1. SrNi2P2 [I4/mmm]: r²SCAN cell volume per atom 16.8 Å³/atom
2. Li2PdF6 [P42/mnm]: r²SCAN decomposition energy per F2 released 3.74 eV per molecule, first-step weight loss due to F2 release 16.2 %
3. HgAs2O6 [P-31m]: r2SCANh calculated min. direct gap 3.29 eV, theoretical density 7.25 g/cm³, formation energy ΔEcp relative to the most competing phases -57 meV per atom
4. KCrO2 [R3m]: HSE HSE06 band gap reduction on ferromagnetic spin alignment 0.62 eV, HSE06 band gap Eg for ferromagnetic ordering 4.34 eV
5. Zr2Br3Cl [P-6m2]: r2SCAN+rVV10 net magnetic moment μ 0.00 μB/atom
6. Li2SiTeO6 [C2]: HSE calculated min. direct gap 5.63 eV
7. Y2Rh3Ge [R-3m]: r²SCAN cell volume per atom 17.6 Å³/atom
8. La2PH3 [P-3m1]: r2SCANh E_form -1.14 eV per atom
9. Pb2CoTeO6 [C2/m]: r²SCAN maximum atomic magnetic moment μ_max 2.54 Bohr magnetons, μ_0M_s 0.00 T, energy by which FM order is favored over the best competing order -22 meV per magnetic atom; vs experimental value: Pb2CoTeO6 (monoclinic ordered double perovskite, P21/c): ordered moment 2.43 μB (for Co, 5 K, neutron powder diffraction)
10. BiAsO4 [I41/amd]: r²SCAN theoretical density 6.76 g/cm³, cohesion energy 4.17 eV per atom; vs experimental value: BiAsO4 (phase not stated): density 7.14 g/cm³
11. MgFe3O2(PO4)2 [P21/c]: a test of r2SCAN+U's magnetic order (no splitting calculated) mean AM spin splitting at the HSE06 level 0.000 eV
12. V2CrP3 [P6322]: GGA-PBEsol cell volume per atom 12.5 Å³/atom
13. Fe2Si3 [P4/mmm]: r2SCAN+rVV10 theoretical density 5.74 g/cm³, cohesion energy 5.13 eV per atom, density of states at the Fermi energy 0.309 per eV per atom
14. Mg3GeSe4 [I4/mmm]: HSE calculated Eg 0.82 eV
15. Eu9O8Cl2 [R-3m]: GGA-PBE theoretical density 7.40 g/cm³, formation energy ΔEcp relative to the most competing phases 59 meV per atom, cohesion energy 5.06 eV per atom, density of states at the Fermi energy 0.58 per eV per atom
16. K2PdC2 [P-3m1]: r2SCAN+rVV10 net magnetic moment μ 0.00 μB/atom
17. Na2Cu2TeO6 [C2/m]: r²SCAN E_form -1.28 eV per atom
18. NiMnF4 [I41md]: r2SCAN+U cell volume per atom 12.2 Å³/atom
19. corundum-type Cr2O3: r²SCAN theoretical density 5.24 g/cm³, formation energy ΔEcp relative to the most competing phases -154 meV per atom, cohesion energy 5.53 eV per atom; vs experimental value: density 5.25 g/cm³ (corundum), cohesive energy 5.57 eV per atom (rhombohedral, atomization enthalpy at 298 K, thermochemical cycle)
20. K2Ca2Ir2O9 [C2]: r²SCAN maximum atomic magnetic moment μ_max 0.95 Bohr magnetons, μ_0M_s 0.00 T
21. TlIBr [I4/mmm]: r2SCAN+rVV10 net magnetic moment μ 0.00 μB/atom
22. Mg2BeF6 [P-31m]: r2SCAN0 E_form -3.61 eV per atom
23. LiTaTeO6 [P-1]: r²SCAN cell volume per atom 11.4 Å³/atom
24. delafossite CuAlO2 [R-3m]: derived from r2SCAN and from AFQMC on cohesion (with the RPA's size correction) AFQMC cohesive energy density 0.559 eV/Å³